Benchmark for YbZnSn (P63mc)

### Lattice constant a
| source | value | notes |
|---|---|---|
| DFT-r2SCAN | 4.625 Å | calculated |
| lab | 4.649 Å | diffraction |
| lab | 4.647 Å | X-ray diffraction |

### Lattice constant c
| source | value | notes |
|---|---|---|
| DFT-r2SCAN | 7.371 Å | calculated |
| lab | 7.476 Å | diffraction |
| lab | 7.477 Å | X-ray diffraction |